Compound	Space group	System	Theory	Result	experiment
ordered Mg0.75Cd0.25O	P-43m, #215	-	r2SCAN	E_form -2.45 eV atom⁻¹	-
2H-CuAlO2	P63/mmc, #194	uniaxially strained by -3% along [1-100]	PET-OMAD-S (machine-learned potential)	mean κ_lat (T = 300 K) 52.14 W/(m K); κ_lat ⊥ c at 300 K 53.40 W/(m K); lattice thermal conductivity parallel to c (300 K) 49.63 W/(m K); average lattice thermal conductivity of the isotopically pure crystal at 300 K 52.81 W/(m K)	unstrained CuAlO2 (delafossite, R-3m): thermal conductivity = 3.5 W/(m K) (298 K)
MoP2	C2/m, #12	-	PET-OMAD-S (machine-learned potential)	B_0 179 GPa	MoP2 (Cmc21): bulk modulus = 238 GPa (equation-of-state fit to compression data)
Nb3Pt2	I4/mmm, #139	-	PET-OMat-S (machine-learned potential)	V/N 16.9 Å³/atom	-
Ca3Al2S6	R3, #146	-	r²SCAN+rVV10	effective mass of electrons 0.43 m_e	-
TiAs2S6	R3, #146	(0001)-plane biaxial strain: -0.75%	r²SCAN+D3(BJ)	E(ε) − E(0) 0.692 meV per atom; direction-averaged in-plane stress σ_ip (positive for tension) -0.641 GPa	-
PbP2Te4	R-3m	-	LDA	V/N 26.4 Å³/atom	-
LaMg6Al2	P4/mmm, #123	-	PET-OMat-S (machine-learned potential)	elastic modulus C44 31.48 GPa; Poisson's ratio (Voigt–Reuss–Hill average) 0.256; isotropic aggregate V_P 5.371 km s⁻¹; polycrystalline transverse sound velocity 3.077 km s⁻¹; Debye temperature from elastic constants 355.2 K	-
Mo3Ru	Pm-3n, #223	-	LAK	D(E) averaged from about 0.2 eV below to about 0.2 eV above E_F 1.099 states/eV per atom	-
Sc4Zn3Al	R-3m, #166	-	optPBE-vdW	E_form -0.42 eV atom⁻¹	-
Rb2Mg2H4ClF	I4/mmm, #139	-	vdW-DF2	polycrystalline transverse sound velocity 2.906 km s⁻¹; Debye temperature from elastic constants 375.1 K	-
Sn7C	Amm2, #38	-	LDA	D(E) averaged from about 0.2 eV below to about 0.2 eV above E_F 0.302 states/eV per atom	-